formula & symmetry & system & functional & calculated energy band gap [eV] & measured \\
\hline
Hf1 Mn1 Se4 & C2/m & - & HSE06 & 0.00 & - \\
ZnSiP2 & Aem2 & on the lattice of ZnGeP2 & B1WC & 1.04 & unstrained ZnSiP2 (I-42d): band gap 2.07 eV (experimental pseudodirect gap quoted from Landolt-Börnstein) \\
spinel CdIn$_2$O$_4$ & - & at 8 GPa & PBEsol & 1.18 & - \\
Hg1 In1 Pd1 Pt1 & Pmmm & - & HSE06 & 0.00 & - \\
LaMnNP & P4/nmm & +3% biaxial strain in the (001) plane & N12-SX & 0.00 & - \\
Ge2H12B2N2 & P21/c & - & evGW0@r2SCAN & 6.79 & - \\
C1 Mg1 N2 & R-3m & -3% uniaxial strain along [0001], other dimensions held & evGW0@r2SCAN & 6.65 & - \\
C$_{10}$H$_6$O$_6$ & C2/c & at 3 GPa & HSE06+D3(BJ) & 3.19 & - \\